Simulation summary

## Ti8CN2 in C2/m
r²SCAN results
V/N: 14 Å^3/atom

## V2GeN in P63/mmc
r²SCAN results
V/N: 12 Å^3/atom

## Zr3N in R-3c
r²SCAN results
V/N: 18 Å^3/atom

## SrBi3O6 in R-3
GGA-PBEsol results
V/N: 16 Å^3/atom

## Ag3Sn in I4/mmm
r²SCAN results
V/N: 19 Å^3/atom
measured: Ag3Sn (Pmmn): volume = 18.49 Å³/atom (diffraction)

## In4AsP3 in Amm2
r²SCAN+rVV10 results
V/N: 26 Å^3/atom

## LaHg6 in P4/mmm
r²SCAN results
V/N: 27 Å^3/atom

## LiNi6Si4 in P-6m2
r²SCAN results
V/N: 12 Å^3/atom